Calculated properties

compound, symmetry, case, method, remark, result, measured
Ca2 F1 Sb1, "R-3m, No. 166", -, PET-MAD-S 1.6 (machine-learned potential), -, energy of formation -2.0 eV per atom, -
N1 Ru1 W1, "P4/nmm, No. 129", under uniaxial strain of +2.4% in the [100] direction, PBEsol, -, volume 11 Å³ per atom, -
BaSnO2, P4/nmm, -, HSE06@PBE, -, calculated band gap 2.5 eV, -
1T-VS2, -, in the TiS2 lattice, r2SCAN+rVV10, without LO-TO splitting, top optical phonon 342 cm⁻¹, "unstrained VS2 (P-3m1): highest zone-centre phonon = 390 cm⁻¹ (powder, 5 K, far-infrared absorption in a CsI pellet)"
Ge2 La1 Mn2, "I4/mmm, No. 139", -3% isotropic strain within the (001) plane, LDA, -, "density of states within about 0.2 eV of the Fermi level 0.618 states/eV per atom; spin polarisation near the Fermi level 7.49 %; largest spin moment on one atom 1.740 μB; energy relative to the unstrained cell 18.09 meV/atom; mean in-plane stress, positive in tension -5.650 GPa", "unstrained Ge2 La1 Mn2 (I4/mmm): ordered moment = 3 μB (for Mn, 2 K, neutron diffraction)"
Bi2 Se3, -, "atomically thin sheet, under an in-plane biaxial strain of +1%", PBE, without LO-TO splitting, top optical phonon 171 cm⁻¹, -
δ-NbNi3, -, -3% isotropic strain within the (001) plane, r²SCAN, -, "density of states within about 0.2 eV of the Fermi level 0.570 states/eV per atom; energy relative to the unstrained cell 28.13 meV/atom; mean in-plane stress, positive in tension -12.44 GPa", -
Bi1 I1, "Pm-3m, No. 221", -, PBE+D3(BJ), -, energy of formation 0.0 eV per atom, "Bi1 I1 (C2/m): formation enthalpy = -13.33 kcal/mol, or -0.289 eV/atom (298 K)"
Co1 Ge1 Ni1 Si1, "Pm, No. 6", -, SevenNet-0 (machine-learned potential), -, volume 13 Å³ per atom, -
β-SbO2, C2/c, -, PBE, -, calculated smallest direct gap 1.867 eV, "SbO2 (Pna21): band gap = 3.26 eV (powder, UV-vis absorption at room temperature)"
wurtzite SiGe, P63mc, -, HSEsol, -, calculated band gap 1.0 eV, "Si0.5Ge0.5 (alloy, amorphous): optical gap = 1.43 eV (film, hydrogenated a-Si,Ge:H, about 50 at.% Ge, magnetron sputtered, Tauc plot)"
As2 Ge2 Te5, "P-3m1, No. 164", +1% isotropic strain within the (0001) plane, LDA, "doubtful: the k-points may have missed a band edge, or a crossing of bands", calculated band gap 0.3 eV, -
Co1 Se1, "P63/mmc, No. 194", at a pressure of 6 GPa, PBEsol, -, volume 13 Å³ per atom, Co1 Se1 (P63/mmc) at ambient pressure: volume = 15.12 Å³/atom (diffraction)
Cu2 In1 O4 Sc1, "C2/m, No. 12", under uniaxial strain of -0.75% in the [001] direction, PET-OMAD-S+D3(BJ) (machine-learned potential), -, volume 13 Å³ per atom, -
Co4PtSi10, C2/m, -, r²SCAN, -, density of states within about 0.4 eV of the Fermi level 0.263 states/eV per atom, -
Ge1 Mn1 O3, "R3c, No. 161", -, HSEsol, not the ground state, calculated band gap 2.2 eV, -